First-principles data

Calculations on MoGeSi (P4/mmm, tetragonal) with MACE-MPA-0 (machine-learned potential) yield a V/N of 14.6 A^3/atom.
Calculations on MgZnSSe (R3m) with vdW-DF-cx yield a V/N of 23.3 A^3/atom.
Calculations on InAlO3 (I4/mcm, tetragonal) with DFT (PBE) yield a V/N of 10.2 A^3/atom.
With DFT (PBE), we obtain for W3AlC2 (P63/mmc) a V/N of 12.6 A^3/atom.
With PET-OMat-S (machine-learned potential), we obtain for 21R-SiC (R3m) (-0.75% uniaxial strain along [0001]) a V/N of 10.4 A^3/atom. Experimentally, unstrained SiC (P3m1) has a volume of 10.34 Å³/atom (diffraction).
Calculations on AuSb2 (Fm-3m) with DFT (PBE) yield a V/N of 27.1 A^3/atom. In experiments on it, the volume is 24.57 Å³/atom (diffraction).
With PBE+U, we obtain for RbK2MnF7 (P4/mbm) a V/N of 16.9 A^3/atom.
Calculations on monoclinic H2CdO2 (-1% strain applied along the [100] axis) with DFT (LDA) yield a V/N of 9.3 A^3/atom. Measurements on unstrained H2CdO2 (Cm) find a volume of 9.85 Å³/atom (diffraction).
Calculations on rutile-type silica with rigid-ion Morse (force field) yield a V/N of 8.4 A^3/atom. Experimentally, it has a volume of 7.75 Å³/atom (diffraction).
With DFT (PBE), we obtain for GeSi2N4 (I-42d) a V/N of 10.4 A^3/atom.
Calculations on CrTi6C4Al (P-6m2, hexagonal) (under biaxial strain of +1% in the (0001) plane) with DFT (r2SCAN) yield a V/N of 12.8 A^3/atom.
With DFT (PBEsol), we obtain for Cd6SeS2Te3 (P31m) a V/N of 29.8 A^3/atom.
Calculations on NaCl-type cadmium telluride (-1.5% strain applied along the [110] axis) with DFT (PBEsol) yield a V/N of 26.9 A^3/atom. In the lab, unstrained CdTe (F-43m) shows a volume of 34.01 Å³/atom (diffraction).
With MACE-MPA-0 (machine-learned potential), we obtain for LiAlO2 (P3m1) a V/N of 10.3 A^3/atom. When LiAlO2 (P41212) is measured, the volume is 10.52 Å³/atom (diffraction).
Calculations on lead zirconate (PbZrO3) (Amm2, orthorhombic) (under biaxial strain of -2% in the (001) plane) with PET-OMat-S (machine-learned potential) yield a V/N of 14.7 A^3/atom. Experimentally, unstrained PbZrO3 (Amm2) has a volume of 14.36 Å³/atom (diffraction).
With DFT (PBEsol), we obtain for InAlAsSb (Pmm2, orthorhombic) a V/N of 28.5 A^3/atom.
Calculations on MnFe2 (Fmmm, orthorhombic) (under biaxial strain of -4.5% in the (001) plane) with PET-OMat-S (machine-learned potential) yield a V/N of 10.5 A^3/atom.
Calculations on SrGaAl2Si (P-3m1, trigonal) (-1% strain applied along the [1-100] axis) with DFT (r2SCAN) yield a V/N of 23.2 A^3/atom.
Calculations on LaYN2 (P4/mmm, tetragonal) with DFT (r2SCAN) yield a V/N of 16.7 A^3/atom.
With DFT (r2SCAN), we obtain for MgAl3B8 (Fmmm) a V/N of 8.6 A^3/atom.
Calculations on wurtzite zinc telluride with DFT (PBEsol) yield a V/N of 27.8 A^3/atom. In experiments on it, the volume is 27.59 Å³/atom (diffraction).
Calculations on Fe3Co2Ni (P4/mmm, tetragonal) with MEAM (force field) yield a V/N of 11.6 A^3/atom.
Calculations on bismuth oxyselenide (Bi2O2Se) (I4/mmm, tetragonal) with PBE+D3(BJ) yield a V/N of 18.8 A^3/atom. When it is measured, the volume is 18.49 Å³/atom (diffraction).
With PET-OMAD-S (machine-learned potential), we obtain for MnP-type nickel monosilicide (Pnma, orthorhombic) (under biaxial strain of -2% in the (001) plane) a V/N of 11.6 A^3/atom. Experimentally, unstrained NiSi (Pnma) has a volume of 12.10 Å³/atom (diffraction).